{"formula": "monoclinic NaAuBr₃", "sg": "C2/m, monoclinic", "xc": "PBE", "theoretical smallest direct gap [eV]": 0.359}
{"formula": "trigonal ZnGeNAs", "sg": "P3m1, trigonal", "case": "at 7.5 GPa", "xc": "PBE+D3", "density of states within about 0.2 eV of the Fermi level [states/eV per atom]": 0.478}
{"formula": "chalcopyrite CuGaSe2", "sg": "I-42d", "experiment": "highest zone-centre phonon 273 cm⁻¹ (chalcopyrite, single crystal, E mode, Raman)", "xc": "r2SCAN+D4", "remark": "without LO-TO splitting", "highest zone-center phonon [cm-1]": 250}
{"formula": "trigonal Cu₂MgHfSe₄", "sg": "P3̄m1, trigonal", "xc": "PBEsol", "density of states within about 0.2 eV of the Fermi level [states/eV per atom]": 0.452}
{"formula": "tetragonal GeSi₃", "sg": "P4̄m2, tetragonal", "case": "-3% biaxial strain in the (100) plane", "experiment": "Si0.75Ge0.25 (diamond-type random alloy, Fd-3m): highest zone-centre phonon 502 cm⁻¹ (film, 300 K, Raman scattering)", "xc": "PBE", "remark": "without LO-TO splitting", "highest zone-center phonon [cm-1]": 505}
{"formula": "orthorhombic V₂MoN₃", "sg": "Immm, orthorhombic", "xc": "PBE", "theoretical band gap [eV]": 0.00}
{"formula": "LaYAlScO6", "sg": "R3", "xc": "PBE", "remark": "without LO-TO splitting", "highest zone-center phonon [cm-1]": 594}
{"formula": "AlB2-type ZrB2", "sg": "P6/mmm", "case": "-1.2% biaxial strain in the (0001) plane", "experiment": "unstrained ZrB2 (P6/mmm): volume 10.18 Å³/atom (diffraction)", "xc": "PET-MAD-S 1.6 (machine-learned potential)", "volume [Å³/atom]": 10.1}
{"formula": "ZrSnS₄", "case": "2D slab, +1.6% uniaxial strain in its plane, at right angles to a shortest lattice vector", "xc": "HSE06@PBE", "electron affinity [eV]": 6.04}
{"formula": "W4Mo3N7", "sg": "P-6m2", "case": "-2.4% biaxial strain in the (11-20) plane", "xc": "CHGNet 0.3.0 (machine-learned potential)", "energy relative to the unstrained cell [meV/atom]": 13.48, "mean in-plane stress, positive in tension [GPa]": -8.121}
{"formula": "orthorhombic Fe₃Co₇", "sg": "Amm2, orthorhombic", "case": "+2% biaxial strain in the (001) plane, other dimensions held", "xc": "SevenNet-0 (machine-learned potential)", "energy relative to the unstrained cell [meV/atom]": 7.577, "mean in-plane stress, positive in tension [GPa]": 5.497}
{"formula": "cubic Pd₂ZnBi", "sg": "Fm3̄m, cubic", "case": "on the lattice of Pd2AgBi", "xc": "SCAN", "density of states within about 0.2 eV of the Fermi level [states/eV per atom]": 0.291, "mean Fermi velocity [10⁵ m/s]": 7.989}
{"formula": "trigonal MgCoO₂", "sg": "P3m1, trigonal", "xc": "PET-OMat-S (machine-learned potential)", "remark": "not the ground state; without LO-TO splitting", "highest zone-center phonon [cm-1]": 511}
{"formula": "epsilon-FeSi", "sg": "P2₁3, cubic", "case": "-1.6% uniaxial strain along [111]", "xc": "SevenNet-0 (machine-learned potential)", "volume [Å³/atom]": 10.9}
{"formula": "tetragonal GaSe", "sg": "I4/mcm, tetragonal", "experiment": "GaSe (phase not stated): formation enthalpy -0.835 eV/atom (298 K)", "xc": "LDA", "formation energy [eV/atom]": -0.41}
{"formula": "monoclinic Hf₃Ti₂MoN₆", "sg": "Pm, monoclinic", "case": "-1.6% biaxial strain in the (010) plane", "xc": "PBEsol", "volume [Å³/atom]": 10.2}
{"formula": "Co3NiSiGe", "sg": "P3m1", "xc": "LDA", "magnetic moment [μB/atom]": 0.07}
{"formula": "Fe3Pd", "sg": "R-3m", "case": "on the lattice of Fe3Co", "xc": "LDA", "magnetic moment [μB/atom]": 1.61}
{"formula": "CdZnO2", "sg": "P3m1", "case": "-3% uniaxial strain along [0001], other dimensions held", "xc": "PBEsol", "lowest optical phonon at the zone centre (negative if imaginary) [cm⁻¹]": 22.85}
{"formula": "BaTeSe", "sg": "Fmmm", "case": "+0.5% biaxial strain in the (010) plane", "xc": "PBEsol", "theoretical smallest direct gap [eV]": 0.947}
{"formula": "monoclinic W₃Pt₂Si₄", "sg": "C2/m, monoclinic", "xc": "PBE", "density of states within about 0.2 eV of the Fermi level [states/eV per atom]": 0.489}
{"formula": "rhombohedral Mg₂Cd₂Zn₃Se₇", "sg": "R3m, rhombohedral", "xc": "RPBE", "elastic Debye temperature [K]": 226.9}
{"formula": "orthorhombic Ba₂Sn₂O₅S", "sg": "Pmmm, orthorhombic", "xc": "MACE-MPA-0 (machine-learned potential)", "formation energy [eV/atom]": -1.95}
{"formula": "monoclinic GeSi₂O₆", "sg": "C2, monoclinic", "case": "+1.2% uniaxial strain along [001]", "xc": "PBEsol", "lattice constant a [Å]": 8.633, "lattice constant b [Å]": 4.927, "lattice constant c [Å]": 5.578, "density [g/cm³]": 3.147, "mean distance to the nearest neighbour [Å]": 1.639, "mean transverse strain [%]": -0.234}
{"formula": "NaNbCl₆", "case": "2D slab, +3% biaxial strain in its plane", "xc": "PET-OMat-S (machine-learned potential)", "remark": "without LO-TO splitting", "highest zone-center phonon [cm-1]": 384}
{"formula": "tetragonal ZnCdTe₂", "sg": "P4̄m2, tetragonal", "xc": "PBEsol", "remark": "without LO-TO splitting", "highest zone-center phonon [cm-1]": 173}
{"formula": "orthorhombic HfSi₂C₃", "sg": "Cmc2₁, orthorhombic", "xc": "PBEsol", "bulk modulus [GPa]": 198}
{"formula": "LaAgO3", "sg": "Pm-3m", "case": "at 10 GPa", "xc": "PBEsol", "volume [Å³/atom]": 12.4}
{"formula": "monoclinic Ag₄CuNiSn₂", "sg": "Pm, monoclinic", "case": "+0.8% biaxial strain in the (100) plane", "xc": "PBE", "longest distance from Ni to its first shell of neighbours [Å]": 3.202, "strain normal to the (100) plane [%]": -1.101}
{"formula": "B11 TiAg", "sg": "P4/nmm", "xc": "PBEsol", "density of states within about 0.2 eV of the Fermi level [states/eV per atom]": 0.579, "mean Fermi velocity [10⁵ m/s]": 3.849}
{"formula": "Pb2ZrTiO6", "sg": "P4mm", "xc": "PBE", "density [g/cm³]": 7.564, "mean distance to the nearest neighbour [Å]": 2.044, "lattice constant a [Å]": 5.665, "mean distance from the Zr site to its 6 nearest neighbours [Å]": 2.144}
{"formula": "CuO", "sg": "P63/mmc", "xc": "PBE+D3(BJ)", "remark": "doubtful", "density of states within about 0.4 eV of the Fermi level [states/eV per atom]": 0.944}